WSSe (P-3m1, no. 164), -1.5% [11-20] uniaxial strain by B3LYP => calculated band gap 1.72 eV [expt.: WSSe (P3m1): optical gap 1.89 eV (film, 1 layer, 4 K, reflectance contrast and photoluminescence)]
Al2TeO6 (P42/mnm, no. 136) by HSE06@PBE => calculated band gap 3.58 eV
TaPt2Se4Te2 (C2/m, no. 12) by DFT (LDA) => calculated band gap 0.00 eV
zinc-blende gallium mononitride (F-43m, no. 216), ε_biax = +1.2% in the (110) plane by GW (G0W0@PBE) => calculated band gap 2.65 eV [expt.: unstrained GaN (zincblende, F-43m): band gap 3.23 eV (direct, modulated photoreflectance)]